Calculated properties

Q: What does HSE03 give for tetragonal ordered Hf₀.₅Zr₀.₅IrCoIn in P4̄m2 (under biaxial strain of -2.4% in the (001) plane, other dimensions fixed)?
A: The magnetic moment per atom is 0.26 μ_B/atom.

Task: estimate the r2SCAN meta-GGA result for β-Bi₂O₃ (biaxially strained by -1% in the (001) plane).
Answer: strain energy 1.300 meV atom⁻¹ and mean biaxial stress (tension positive) -0.903 GPa

Task: estimate the r2SCAN meta-GGA result for tetragonal AlTa₄W₅ in P4/mmm.
Answer: volume 16.5 Å3/atom

Q: What does rev-vdW-DF2 give for Te2O2SeS in Pm (+1% biaxial strain in the (001) plane) (remark: doubtful: it relaxed to a cell whose proportions differ from the given one's by over 8%)?
A: The me* is 0.24 m_e.

Q: What does mBEEF give for tetragonal Co₂NiTi in P4/mmm (in the TiRhCo₂ lattice) (remark: doubtful)?
A: The DOS near EF (about ±0.2 eV) is 0.423 states/eV per atom, the average Fermi velocity is 3.689 10⁵ m/s, the electron spin polarization in an energy window around EF is -84.15 % and the highest spin moment of any atom is 1.386 μB.

Task: estimate the rev-vdW-DF2 result for 1T-HfS₂ in P3̄m1.
Answer: energy relative to the Fd3̄m phase -10.26 meV atom⁻¹

Q: What does r2SCAN meta-GGA give for EuAgTeF in P4/nmm?
A: The c44 is 27.09 GPa, the highest spin moment of any atom is 6.843 μB, the isotropic Poisson ratio (VRH) is 0.308, the vL (polycrystal) is 3.336 km/s, the S-wave velocity of the polycrystalline material is 1.757 km/s and the Debye temperature from elastic constants is 207.9 K.

Experiment gives O4PY (I41/amd) an optical gap of 8.55 eV (powder, 7 K, exciton peak in VUV luminescence excitation spectrum).
Task: estimate the PBEsol+SOC result for tetragonal O₄PY in I4₁/amd.
Answer: theoretical bandgap 0.00 eV

Q: What does rVV10 give for tetragonal CoFe₂Ge in P4/mmm?
A: The c12 is 201.1 GPa, the c13 is 135.3 GPa, the c33 is 269.6 GPa, the c44 is 68.29 GPa, the highest spin moment of any atom is 2.293 μB and the magnetocrystalline anisotropy energy (MAE, easy axis positive) is 0.020 meV atom⁻¹.

Q: What does HSE06 hybrid DFT give for ScPt2Au in P4/mmm?
A: The theoretical bandgap is 0.00 eV.

Q: What does LMBJ give for orthorhombic O₃SnSr in Imma (under biaxial strain of +2% in the (100) plane, other dimensions fixed)?
A: The me* is 0.36 m_e.

Q: What does HSE06 hybrid DFT give for Ni5Cu in P-6m2 (remark: doubtful: it includes the strain energy of another functional's geometry)?
A: The formation enthalpy is -0.02 eV/atom.

Task: estimate the SevenNet-0 (machine-learned potential) result for Zr3HfSb2As2 in P-6m2.
Answer: bulk modulus K 96 GPa

Task: estimate the MACE-MPA-0 (machine-learned potential) result for rhombohedral ordered In₀.₈Ga₀.₂Sb in R3̄m (remark: without LO-TO splitting).
Answer: highest Γ-point phonon frequency 104 cm⁻¹

Q: What does rev-vdW-DF2 give for rhombohedral ordered Sb₂S₀.₅Se₁.₅Te in R3m (remark: doubtful: the gap is so narrow that the bands may be inverted)?
A: The harmonic mean of the directional hole effective masses is 0.510 m_e.

Q: What does SOGGA give for Sn2STe3 in P-3m1?
A: The DOS near EF (about ±0.4 eV) is 0.513 states/eV per atom.

Task: estimate the MACE-MPA-0 (machine-learned potential) result for orthorhombic Lu₅TiZn₆ in Immm (in the Y₅TiZn₆ lattice).
Answer: modulus of rigidity (Hill average) 26.55 GPa, Young's modulus E in the Hill approximation 67.56 GPa, isotropic Poisson ratio (VRH) 0.272, vL (polycrystal) 3.173 km/s, S-wave velocity of the polycrystalline material 1.775 km/s and Debye temperature from elastic constants 211.2 K

Task: estimate the rVV10 result for TiSnPt3Se10 in P3m1.
Answer: formation enthalpy -0.48 eV/atom

Task: estimate the r2SCAN meta-GGA result for monoclinic Nb₂PtV₂ in P2/m.
Answer: volume 15.5 Å3/atom

Q: What does DFT (PBEsol) give for orthorhombic GaPt₃Y₄ in Pmm2 (biaxially strained by -2% in the (001) plane)?
A: The DOS near EF (about ±0.2 eV) is 0.724 states/eV per atom, the strain energy is 7.220 meV atom⁻¹ and the mean biaxial stress (tension positive) is -2.651 GPa.

Task: estimate the optB88-vdW result for cubic AuNi₄Ti in F4̄3m (external pressure of 5 GPa).
Answer: volume 12.2 Å3/atom

Q: What does DFT-LDA give for tetragonal F₂OSn₂ in P4₂/nmc?
A: The me* is 0.47 m_e.

Task: estimate the DFT (PBEsol) result for TiCo4Pt in F-43m.
Answer: formation enthalpy -0.29 eV/atom

Task: estimate the SevenNet-l3i5 (machine-learned potential) result for tetragonal AlMgPt₂ in P4/mmm.
Answer: formation enthalpy -1.01 eV/atom

Task: estimate the MACE-MPA-0 (machine-learned potential) result for trigonal CrGaRh in P3m1.
Answer: volume 13.9 Å3/atom

Task: estimate the PBEsol+DMFT result for TiTe3 in P4/mmm.
Answer: largest lasting magnetic moment of any d shell in the paramagnetic regime 1.888 μB, max. d-shell μ_inst 2.139 μB and mass enhancement m*/m 5.178

Q: What does rVV10 give for RhCuF6 in C2/m (C2/m order with 100% unlike pairs)?
A: The theoretical bandgap is 0.00 eV.

Q: What does PET-OMat-S (machine-learned potential) give for trigonal Mg₃Se₅TeZn₃ in P3m1?
A: The volume is 26.3 Å3/atom.

Q: What does r2SCAN meta-GGA give for monoclinic Al₅TiZn₂ in C2/m (biaxially strained by -2% in the (010) plane)?
A: The unit-cell parameter a is 16.59 Å, the unit-cell edge length b is 3.911 Å, the unit-cell parameter c is 3.817 Å, the density is 4.230 g cm⁻³, the average nearest-neighbor distance is 2.595 Å and the minimum first-shell coordination distance d_min of Al is 2.519 Å.

Q: What does HSEsol give for L12 Pd₃Ti (biaxially strained by -3% in the (111) plane)?
A: The DOS near EF (about ±0.2 eV) is 0.266 states/eV per atom and the average Fermi velocity is 3.777 10⁵ m/s.

Task: estimate the r2SCAN+D3(BJ) result for C26H8Cl2F14N2O4 in P-1 (remark: doubtful: two programs disagree under rVV10).
Answer: me* 3.88 m_e

Q: What does HSE06 hybrid DFT give for trigonal As₂In₃N in P3m1 (external pressure of 4 GPa)?
A: The theoretical bandgap is 0.00 eV.